DFT results

formula, symmetry, case, theory, remark, E_vac − E_VBM [eV], measured
SiSn, P63/mmc, "(0001) surface, 20.7 Å film, hydrogen-capped", DFT-PBE, -, 4.50, -
Cd2ZnSTe2(11-20), P3m1, 8.6 Å thick film, DFT-PBEsol, -, 5.41, -
Sr2AgAuBi2(11-20), P-6m2, 9.8 Å thick film, PBE+D3(BJ), -, 3.82, -
InSe, R3m, "nanosheet, 2 monolayers", PBE+D4, -, 5.73, -
SnF2(1 1 1), Fm-3m, 16.7 Å thick film, DFT (LDA), -, 5.61, -
SnSi2, Imma, "(100) surface, 8.1 Å film, hydrogen-capped", DFT-r2SCAN, -, 4.62, -
InP(1 1 0), -, 4.2 Å thick film, HSE06@PBE, -, 5.81, "ionisation energy 5.69 eV (zincblende, (110) face, 300 K, photoemission)"
CrBr3, R-3, "nanosheet, 1 layer thick", DFT (LDA), -, 6.29, -
chalcopyrite CuInSe2(1 1 0), -, 6.2 Å thick film, HSEsol, -, 5.95, "CuInSe2 (I-42d): ionisation energy 5.65 eV (single crystal, (011) face, photoelectron spectroscopy)"
BiCuSeO, P4/nmm, "(100) surface, 3.9 Å film", DFT (LDA), -, 3.98, -
ordered TaAs0.5P0.5(0 1 0), Imm2, 3.4 Å thick film, DFT-PBEsol, -, 4.88, -
Sb3N5(0 0 1), Cmcm, 15.6 Å thick film, DFT-PBE, -, 5.58, -
anatase-type ZrO2(1 1 0), -, 7.1 Å thick film, DFT-PBEsol, -, 5.90, -
2H-WS2, P63/mmc, "nanosheet, 4 monolayers", r2SCAN+rVV10, -, 5.36, "WS2 (R3m): ionisation energy 5.74 eV (film, 1 layer)"
Sc4Sb4SeS5Te6, -, nanosheet, DFT-r2SCAN, doubtful, 5.68, -
Mo2S2SeTe, Pm, "sheet, 1 layer", DFT-PBE, doubtful, 4.78, -